compound & space group & theory & result & measured \\
\hline
tetragonal BaAl2Ge2 (barium aluminum germanide) & I4/mmm & GGA-PBE & magnetic moment per atom 0.00 μB/atom & - \\
orthorhombic Cs2P3 (cesium phosphide) & Fmmm & LAK & cell volume per atom 36.7 Å^3/atom & volume 35.29 Å³/atom (diffraction) \\